First-principles data

With PBEsol, we obtain for the (112̄0) surface plane of HfTaGaC (P3̄m1, trigonal) (slab thickness = 7.9 Å) a work function of 3.52 eV.

With DD-RSH-CAM, we obtain for As(S) (next to 3 Ag, 2 Ba and 1 Bi) in Ba₂Ag₅BiS₆ (C2/m, monoclinic) (doped with 8.33% arsenic) (remark: doubtful) a net spin moment of the cell of 0.000 μB and a largest spin moment on one atom of 0.000 μB.

With EV93, we obtain for Hf₆Fe₅Ni (C2/m, monoclinic) a density of states within about 0.4 eV of the Fermi level of 0.646 states/eV per atom.

Calculations on La₆Co₂Pd (P3̄1m, trigonal) with PET-OMat-S (machine-learned potential) yield a shear modulus (Hill average) of 8.33 GPa, a Young's modulus (Hill average) of 22.18 GPa, an elastic constant C11 of 43.12 GPa, an elastic constant C12 of 19.53 GPa, an elastic constant C13 of 12.57 GPa and an elastic constant C33 of 28.11 GPa.

Calculations on a sheet of FeNb2S6 with HSEsol (remark: doubtful: this k-mesh is coarse for a metal) yield a work function of 5.83 eV.

Calculations on LiH₃N₃C₃O₃Cl (R3m, rhombohedral) with HSE06 yield a lattice constant a of 7.714 Å and a lattice constant c of 10.04 Å. As measured, it has a = 7.708, c = 9.448 Å (298 K, diffraction).

With MACE-MPA-0 (machine-learned potential), we obtain for the (100) surface plane of Ti₃Zr₂C₂N₃ (C2/m, monoclinic) (slab thickness = 4.5 Å) a surface energy of 3.45 J/m2.

With HSE06, we obtain for NbW₄AlN₆ (P3m1, trigonal) a density of states within about 0.4 eV of the Fermi level of 0.500 states/eV per atom.

Calculations on CuAg₃V₄O₁₂ (Immm, orthorhombic) with PBEsol yield a volume of 10.0 Å³/atom.

With r²SCAN+D3(BJ), we obtain for InAlS₃ (Cmc2₁, orthorhombic) (remark: doubtful) a hole mass (harmonic mean over directions) of 0.914 m_e.

With HSE06, we obtain for the (100) surface plane of ordered InAs₀.₅Sb₀.₅ (P4/nmm, tetragonal) (slab thickness = 8.5 Å) a theoretical band gap of 0.00 eV. As measured, InAs0.5Sb0.5 (alloy, zinc blende, F-43m) has a band gap of 0.11 eV (film, 5 K, magneto-infrared transmission).

Calculations on V(O)⁰ (1-fold site) in RuCu₂O₅ (C2/m, monoclinic) (relative to the pure elements, supercell of 32 atoms) with r²SCAN+D3(BJ) yield a defect formation energy of 2.17 eV.